Calculated properties

r²SCAN+rVV10 predicts that NiAs-type vanadium monotelluride [No. 194] has a V/N of 22.5 Å³/atom. Experiment gives it a volume of 20.61 Å³/atom (diffraction).

r²SCAN+rVV10 gives tellurium trioxide [No. 204] a V/N of 12.0 Å³/atom. As measured, TeO3 (R-3c) has a volume of 11.35 Å³/atom (diffraction).

r2SCAN gives SnGa4ZnBeGeP8 [No. 111] a V/N of 20.1 Å³/atom.

r2SCAN predicts that Ta4LiN3 [No. 166] has a V/N of 12.6 Å³/atom.

r2SCAN gives Ta8ZnAl [P4/mmm] a V/N of 17.3 Å³/atom.

r2SCAN gives Al3Ru4Ta [No. 123] a V/N of 13.9 Å³/atom.

HSE06 predicts that Cd2Bi2O7 [No. 227] has a V/N of 13.7 Å³/atom.

r2SCAN gives W4V4Ti3ScB8C4 [No. 25] a V/N of 10.1 Å³/atom.

r2SCAN gives Hf2ReAl [P4/mmm] a V/N of 18.0 Å³/atom.

PBEsol gives InNi3 [No. 194] a V/N of 12.5 Å³/atom.

r2SCAN predicts that Mg2LaSi2 [No. 123] has a V/N of 21.7 Å³/atom.

r2SCAN predicts that PdMg [No. 123] has a V/N of 15.7 Å³/atom. Measurements on PdMg (Pm-3m) find a volume of 15.19 Å³/atom (diffraction).

r2SCAN predicts that Mo2Ta2NaC4F [No. 129] has a V/N of 11.1 Å³/atom.

r2SCAN predicts that Bi2Ca2O7 [No. 152] has a V/N of 14.1 Å³/atom.

LDA gives Ga3Y [No. 221] a V/N of 18.0 Å³/atom.

r2SCAN gives NiCo [No. 51] a V/N of 10.6 Å³/atom.